{"compound": "cubic TiSrO₃", "space_group": "No. 221", "system": "-0.8% uniaxial strain along [111]", "method": "DFT-PBE", "volume per atom [Å³/atom]": 12, "experiment": "unstrained TiSrO3 (Pm-3m): volume 11.85 Å³/atom (diffraction)"}